Within DFT (PBE), trigonal HfVS4 (space group #164) (under biaxial strain of +2% in the (0001) plane, other dimensions fixed) is found to have a net magnetic moment of 0.18 μB/atom. Within MACE-MPA-0 (machine-learned potential), tetragonal Ba2CoNbO6 (space group #123) is found to have a lowest optical phonon at the zone centre (negative if imaginary) of -128.7 cm⁻¹. A 2D form of HfSnSeS3 was studied in HSE06 hybrid DFT, where its theoretical smallest direct gap equals 0.989 eV. trigonal ordered Mg0.5Zn0.5O (space group #156) (P3m1 atomic arrangement with 38% mixed pairs) was studied in MACE-MPA-0+D3(BJ) (machine-learned potential), where its formation energy equals -2.21 eV/atom. orthorhombic ordered Zr0.5Ti0.5Si (space group #31) ((010) biaxial strain, ε = +1%) was studied in DFT (PBE), where its density of states within about 0.2 eV of the Fermi level equals 0.308 states/eV per atom, its energy relative to the unstrained cell equals 2.657 meV/atom and its mean in-plane stress, positive in tension equals 2.615 GPa. Within vdW-DF2, rutile iridium oxide (pressurized to 4 GPa) is found to have a density of states within about 0.2 eV of the Fermi level of 0.557 states/eV per atom. Within PBE+U, cubic MnSiO4 (space group #198) is found to have a largest spin moment on one atom of 3.360 μB. EuSrZr2O6 (space group Cmmm) was studied in PBE+U, where its largest spin moment on one atom equals 6.730 μB. NiAs-type titanium monosulfide (+0.5% uniaxial strain parallel to [0001]) was studied in PET-OMAD-S (machine-learned potential), where its volume equals 14.3 Å³/atom. Experiment gives unstrained TiS (P63/mmc) a volume of 15.18 Å³/atom (diffraction). In5NP4 (space group R3m) was studied in MACE-MPA-0 (machine-learned potential), where its volume equals 24.4 Å³/atom. Within DFT (PBE), vacancy-ordered double perovskite cesium tin(IV) iodide ((001) biaxial strain, ε = +1.5%) is found to have a theoretical band gap of 0.00 eV. Within DFT (PBE), Li2TaNbO6 (space group R-3) (+0.75% uniaxial strain along [1-100]) (remark: doubtful) is found to have a mean electron effective mass of 0.62 m_e. Within GFN1-xTB (tight binding), Co3PdSi4 (space group R3) is found to have a volume of 12.3 Å³/atom. Within DFT (PBE), hexagonal potassium nonachlorodimolybdate(III) (K3Mo2Cl9) (space group #194) ((0001) biaxial strain, ε = +3.6%) is found to have a strain normal to the (0001) plane of -1.300 %. Within PET-MAD-S 1.6 (machine-learned potential), monoclinic SnMgGe2N4 (space group #8) is found to have a formation energy of -0.18 eV/atom. WMoZn12 (space group R-3m) (-1.5% biaxial strain in the (0001) plane) was studied in DFT (PBE), where its net magnetic moment equals 0.03 μB/atom. A 2D form of WReS4 was studied in SevenNet-0 (machine-learned potential), where its formation energy equals -0.65 eV/atom. Within DFT (PBEsol), alpha-tin (space group #227) is found to have a volume of 35.4 Å³/atom. When it is measured, the volume is 34.19 Å³/atom (diffraction). Within r2SCAN meta-GGA, orthorhombic In4AlP2Sb3 (space group #44) is found to have a formation energy of -0.27 eV/atom. tetragonal HfZrGe2O8 (space group #115) was studied in DFT (PBEsol), where its mean electron effective mass equals 0.55 m_e. Ru4GeSi3 (space group R3) (+2% biaxial strain in the (0001) plane) was studied in r2SCAN meta-GGA, where its energy relative to the unstrained cell equals 14.12 meV/atom and its mean in-plane stress, positive in tension equals 8.197 GPa. Within rSCAN, Pb4Zr2Sb2O13 (space group Imm2) is found to have a theoretical smallest direct gap of 2.484 eV. half-Heusler MnPdSb (space group F-43m) was studied in SevenNet-l3i5 (machine-learned potential), where its volume equals 20.3 Å³/atom. In experiments on MnPdSb (F-43m), the volume is 20.16 Å³/atom (diffraction). monoclinic Hf2ZrTiN4 (space group #10) was studied in LAK, where its volume equals 11.5 Å³/atom.